Calculated properties

1. orthorhombic CuS(0 0 1), 13.7 Å slab: DFT (PBE) mean distance to the nearest neighbour 2.215 Å, distance between the film's outermost nuclei 10.88 Å, shortest distance between two atoms 2.184 Å
2. GeO, 2D form: BLYP ionization potential 5.49 eV
3. MnSe [R-3m], substitutional chlorine on the selenium site, on 1 of 14 sublattice sites: DFT (PBEsol) lattice constant a 3.740 Å, lattice constant c 9.181 Å, mean distance from the doped site to its 6 nearest neighbours 2.811 Å, change in volume per atom -0.617 %
4. Na3HF2 [C2/m], (100) surface, 15.1 Å film: DFT (PBE) distance between the film's outermost nuclei 13.41 Å, shortest distance between two atoms 2.248 Å
5. Cs2FI [R-3m], (11-20) surface, 7.2 Å film: DFT (PBEsol) surface energy 0.17 J/m²
6. Sb3GaSe4Te2 [Cm]: SevenNet-l3i5 (machine-learned potential) (remark: doubtful: it includes the strain energy of another functional's geometry) energy of formation -0.24 eV per atom
7. GaInTe2(11-20) [R-3m], 8.3 Å slab: DFT-LDA mean distance to the nearest neighbour 2.775 Å, distance between the film's outermost nuclei 6.829 Å, shortest distance between two atoms 2.660 Å
8. CoSi2, (110)-oriented slab, ~8 Å thick, outermost Si replaced by W: DFT (PBEsol) mean distance to the nearest neighbour 2.313 Å, height between the outermost atoms 6.100 Å, distance from a replaced site to the nearest atom of the rest of the film 2.362 Å
9. anatase-type ZrO2(0 0 1), 13.5 Å slab: SCAN (remark: doubtful: it includes the strain energy of another functional's geometry) surface energy 1.33 J/m² [measured: ZrO2 (amorphous): mean surface energy 0.5 J/m² (surface in air, drop solution calorimetry)]
10. otavite (CdCO3): DFT (PBE) lattice constant a 5.013 Å, lattice constant c 16.63 Å, density 4.746 g/cm³, mean distance to the nearest neighbour 1.507 Å, mean distance from Cd to its 6 nearest neighbours 2.339 Å [measured: a = 4.92, c = 16.295 Å (powder XRD), density 5.0265 g/cm³ (calcite type (otavite), 299 K, X-ray diffraction)]
11. W(1 1 0), 6.8 Å slab: revPBE work function 4.51 eV [measured: work function 5.25 eV (bcc, single crystal, (110) face, field emission retarding potential)]
12. PdPtSi(10-10) [P-62m], 16.8 Å slab: DFT (PBE) work function 4.81 eV